Simulation summary

We ran r2SCAN+rVV10 on TiCoZnSb2 in Pm and found that its volume is 20.0 A^3/atom.

We ran r²SCAN on Be4As2Te in P42/nmc, #137 and found that its volume is 17.0 A^3/atom.

We ran SCAN on CuNbN2 in R-3m, #166 and found that its volume is 12.3 A^3/atom.

We ran r²SCAN on Ca2Cu5N3 in Pmm2 and found that its volume is 13.2 A^3/atom.

We ran r2SCAN+rVV10 on ZnAl2GeSe6 in Pna21 and found that its volume is 24.7 A^3/atom.

When tetragonal SiS2 (spin-unpolarized) is calculated with r²SCAN, the volume is 22.4 A^3/atom. When SiS2 (I-42d) is measured, the volume is 21.34 Å³/atom (diffraction).

We ran r2SCAN+rVV10 on CaPb2SnPo2Te2 in Pmmm, #47 and found that its volume is 34.2 A^3/atom.

We ran r²SCAN on ZrCo3Ge3 in C2/m and found that its volume is 15.3 A^3/atom.

We ran r2SCAN+rVV10 on Mo5NiP2 in Pmmn, #59 and found that its volume is 14.1 A^3/atom.

We ran r²SCAN on Sr5As2S2 in R-3m, #166 and found that its volume is 31.4 A^3/atom.

When BiFe3O6 in Pna21, #33 is calculated with r2SCAN+U, the volume is 12.1 A^3/atom.

We ran r²SCAN on In2Sn3Si2 in P-1 and found that its volume is 27.7 A^3/atom.